Q: What does DFT (r2SCAN) give for V6FePt (Pm-3)?
A: The bulk elastic modulus is 212 GPa.

Task: estimate the r²SCAN+U result for Li2VSiO5 (P4/nmm, tetragonal).
Answer: bulk elastic modulus 114 GPa
Experiment gives it a bulk modulus of 99 GPa (single crystal, 295 K, high-pressure single-crystal XRD to 8.5 GPa).

Task: estimate the DFT (r2SCAN) result for La2Ga3 (Cmcm, orthorhombic).
Answer: bulk elastic modulus 59 GPa

Task: estimate the DFT (r2SCAN) result for tetragonal CrB (I41/amd, tetragonal).
Answer: bulk elastic modulus 272 GPa
In experiments on CrB (Cmcm), the bulk modulus is 269 GPa (powder, X-ray diffraction under hydrostatic compression).

Task: estimate the DFT (r2SCAN) result for CsSbO(OH)4 (P-1).
Answer: bulk elastic modulus 27 GPa

Task: estimate the DFT (r2SCAN) result for Y3PtGa5 (P-62m, hexagonal).
Answer: bulk elastic modulus 96 GPa

Q: What does DFT (r2SCAN) give for HfCuSi2 (P4/nmm, tetragonal)?
A: The bulk elastic modulus is 143 GPa.

Q: What does DFT (r2SCAN) give for Sr2Au5Al5 (Amm2)?
A: The bulk elastic modulus is 83 GPa.

Q: What does r²SCAN+U give for K2CrCl5·H2O (Pnma)?
A: The bulk elastic modulus is 17 GPa.

Task: estimate the DFT (r2SCAN) result for GaPSeS3 (P1, triclinic).
Answer: bulk elastic modulus 25 GPa

Task: estimate the DFT (r2SCAN) result for BaCoN3 (C2/m).
Answer: bulk elastic modulus 43 GPa

Task: estimate the DFT (r2SCAN) result for BaIrAl4 (Pmma).
Answer: bulk elastic modulus 61 GPa